DFT results

Compound & Symmetry & System & Theory & Remark & Highest-frequency Γ mode without LO–TO splitting [cm⁻¹] & lab value \\
\hline
alpha-yttrium & - & +1.5% uniaxial strain along [11-20] & r²SCAN & without LO-TO splitting & 160 & - \\
Al4Te3 & R-3m & - & PET-OMat-S (machine-learned potential) & without LO-TO splitting & 277 & - \\
PbHfBa2O6 & P4/mmm & +1% biaxial strain in the (001) plane & GGA-PBE & without LO-TO splitting & 677 & - \\
Cd4S3Se & P3m1 & - & r2SCAN+D3(BJ)-ATM & without LO-TO splitting & 297 & - \\
SnSiC2 & P-4m2 & -1.5% biaxial strain in the (110) plane & MACE-MPA-0 (machine-learned potential) & without LO-TO splitting & 651 & - \\
α-lithium aluminate & - & - & vdW-DF-C09 & without LO-TO splitting & 723 & - \\
CoFeF4 & Cmmm & -0.8% uniaxial strain along [010] & vdW-DF-C09 & without LO-TO splitting & 462 & - \\
B2 TiRu & Pm-3m & - & PET-OMAD-S (machine-learned potential) & without LO-TO splitting & 216 & - \\
Pb2Zr2N3F3 & Pmmm & - & PET-MAD-S 1.6 (machine-learned potential) & without LO-TO splitting & 795 & - \\
LuTiSi2O7 & C2/c & - & SevenNet-l3i5 (machine-learned potential) & without LO-TO splitting & 1127 & - \\
Sc2Ga2As3N & I4/mmm & - & GGA-PBEsol & without LO-TO splitting & 613 & - \\
RhNiAl2 & P4/mmm & - & r²SCAN & without LO-TO splitting & 411 & - \\
3R-gallium selenide & - & -0.75% biaxial strain in the (0001) plane & PBE+D3(BJ) & without LO-TO splitting & 313 & unstrained GaSe (γ, R3m): highest zone-centre phonon = 307.4 cm⁻¹ (single crystal, 298 K, A1 mode, Raman scattering) \\
niobium nitride & F-43m & on the lattice of HfN & GGA-PBEsol & without LO-TO splitting & 341 & - \\
HgPbSSe & Pmm2 & - & PET-OMat-S (machine-learned potential) & without LO-TO splitting & 196 & - \\
Sc4ZnCdO8 & F-43m & - & SevenNet-l3i5 (machine-learned potential) & without LO-TO splitting & 603 & - \\
GaIn3Te2Se2 & P3m1 & -3% uniaxial strain along [1-100] & r2SCAN+rVV10 & without LO-TO splitting & 255 & - \\
hcp indium & - & - & RPBE & without LO-TO splitting & 95 & - \\
NbRbS3 & Amm2 & - & GGA-PBEsol & without LO-TO splitting & 409 & - \\
SiSeH2 & P4/mmm & - & GGA-PBE & without LO-TO splitting & 1356 & - \\
manganese(II) bromide & P42/mnm & - & rev-vdW-DF2 & not the ground state; without LO-TO splitting & 186 & - \\
CdLi & Fd-3m & on the lattice of LiAl & GGA-PBEsol & without LO-TO splitting & 392 & - \\
Cu7Ag2Pt3 & P-4m2 & - & PET-OMat-S (machine-learned potential) & without LO-TO splitting & 218 & - \\
cuprite (cuprous oxide) & - & - & r²SCAN & without LO-TO splitting & 646 & highest zone-centre phonon = 605 cm⁻¹ (cuprite, single crystal, infrared reflectance with Kramers-Kronig transformation) \\